half-Heusler ScPtSb (F-43m): calculated and measured properties

Lattice constant a
- experiment: 6.312 Å (powder)
- calculated, DFT-PBE: 6.391 Å
- calculated, DFT-PBEsol: 6.312 Å
- calculated, DFT (r2SCAN): 6.357 Å
- calculated, DFT (LDA): 6.273 Å